Task: estimate the HISS result for Ag2MoO4 [Fd-3m] (on the r2SCAN structure).
Answer: computed E$_g$ (direct) 4.41 eV
Measurements on it find an optical gap of 3.38 eV (the highest of five samples, the lowest being 3.30 eV, at an unstated temperature, by diffuse reflectance, on a powder).